Simulation summary

Task: estimate the r2SCAN+rVV10 result for the (221) face of cubic Pd3BiH (space group Pm-3m).
Answer: γ_surf 0.93 J m-2

Q: What does r2SCAN+rVV10 give for BaPbSi2O6 (space group P21)?
A: The mean atomic volume is 15.4 A^3/atom.
Experiment gives BaPbSi2O6 (Cmcm) a volume of 15.51 Å³/atom (296 K, diffraction).

Task: estimate the HSE06+D3 result for rhombohedral ScGaS3 (space group R-3m).
Answer: calculated Eg^dir 1.95 eV, theoretical density 3.35 g/cm³ and decomposition energy (negative if stable) 49 meV per atom

Task: estimate the DFT (PBE) result for the (110) surface of Th2Pd (space group I4/mcm).
Answer: γ_surf 1.34 J m-2

Q: What does DFT (r2SCAN) give for Cl|Ge1Si2Ge2|H at −1% strain with 9×10¹² electrons per cm²?
A: The gate bias is -0.198 V and the capacitance-equivalent thickness (CET) is 1.64 nm.

Q: What does DFT (r2SCAN) give for Heusler Co2HfSn (space group Fm-3m)?
A: The mean atomic volume is 15.1 A^3/atom.
In the lab, it shows a volume of 15.03 Å³/atom (diffraction).

Task: estimate the DFT (r2SCAN) result for tetragonal SrNi2Ge2 (space group I4/mmm).
Answer: theoretical density 6.52 g/cm³, decomposition energy (negative if stable) -16 meV per atom, atomisation energy per atom 4.29 eV per atom and DOS at EF 0.59 per eV per atom

Q: What does PBEsol give for MgO: MgO with 2 B, 1 C and 1 O added, and 2 Mg removed, in charge state +1, structure 666b25?
A: The E − E_start is -0.22 eV.

Task: estimate the DFT (r2SCAN) result for tetragonal Sr2MnIrGe2 (space group P-4m2).
Answer: E_form -0.57 eV per atom

Task: estimate the PBE with harmonic transition-state theory and trapping result for H in a dilute Cu–Ti alloy (10 ppm Ti) at 260 °C.
Answer: log10 of the permeation coefficient in mol/(m·s·√Pa) -14.47

Q: What does r2SCAN+rVV10, against HSE06's band edges give for hydrogen at an interstitial site in orthorhombic rubidium germanium tribromide (space group Pna21)?
A: The acceptor ionization energy is 0.88 eV and the ionisation energy of the defect's deepest level with respect to the closer band edge is 0.88 eV.

Task: estimate the DFT (r2SCAN) result for cubic CsBi3F10 (space group Fm-3m).
Answer: theoretical density 7.11 g/cm³, decomposition energy (negative if stable) -13 meV per atom and atomisation energy per atom 3.86 eV per atom